Calculated properties

| Formula | Symmetry | System | Theory | Remark | Result | experiment |
|---|---|---|---|---|---|---|
| (112) Hf4CuSi4 surface | C2/m | - | DFT (r2SCAN) | - | workfunction 4.24 eV | - |
| Au6Zn8Sn | R-3 | - | DFT (r2SCAN) | - | E_form -0.17 eV/atom | - |
| CuPN2 | I-42d | - | an optimally tuned hybrid (PBE-based, with a spin-orbit correction) | - | calculated direct–fundamental bandgap difference (optimally tuned hybrid functional) 0.33 eV | - |
| (100) α-gallium oxyhydroxide surface | Pnma | - | r²SCAN+rVV10 | - | E_vac − E_CBM (semilocal DFT) 3.53 eV; ionization energy (IE) calculated with a semilocal XC functional 7.90 eV | - |
| BiOS | Cmce | - | DFT (r2SCAN) | - | mass density 7.76 g/cm³; signed distance to the hull of all other phases (positive above) 123 meV/atom; E_coh 3.52 eV/atom | - |
| HfAsSe | Immm | - | r²SCAN+rVV10 | - | net spin moment 0.00 Bohr magnetons per atom | - |
| (110) Ru3Al2Ge surface | Cmmm | - | DFT (r2SCAN) | - | surface energy σ 2.41 J/m^2 | - |
| scheelite hafnium germanate | - | - | r²SCAN (on a learned potential's structures, which DFT didn't relax again where its forces were small, with any size correction from that potential's own relaxations) | here with no correction for the supercell's size | diffusion barrier of interstitial copper along the most favourable path 0.771 eV | - |
| MgB9N | R-3m | Li on Mg's site | r²SCAN, against HSE06's band edges | - | acceptor level above the VBM 0.09 eV; energy separation between the deepest defect level and the nearest band edge 0.09 eV | - |
| (110) zinc blende ZnS surface | F-43m | - | DD-RSH-CAM, as a correction to r²SCAN | - | IP (DD-RSH-CAM) 7.20 eV; depth of the DD-RSH-CAM conduction band minimum below the vacuum level 3.12 eV | ionisation energy 7.5 eV ((110) face, photoemission), electron affinity 3.8 eV ((110) face, photoemission ionisation energy minus band gap) |
| (112) SrZnBi2 surface | I4/mmm | - | DFT-PBEsol | - | surface energy σ 0.58 J/m^2 | - |
| Sc4In3Ga | P4/mmm | - | DFT (r2SCAN) | - | atomic volume 21.4 Å^3/atom | - |
| Zn5SeS4 | I-4 | - | r²SCAN+rVV10 | - | net spin moment 0.00 Bohr magnetons per atom | - |
| (11-20) Cu3Mg2SbO6 surface | R-3c | - | DFT (r2SCAN) | - | VBM depth below vacuum 4.97 eV | - |
| Sc4Mg3Fe | P4/mmm | - | DFT (r2SCAN) | - | modulus of rigidity 25 GPa; elastic modulus 65 GPa | - |
| In3GaBi4 | P-43m | N_i center | r²SCAN+rVV10 | for that concentration alone, with the framework broken | E_b of one added N atom -1.35 eV | - |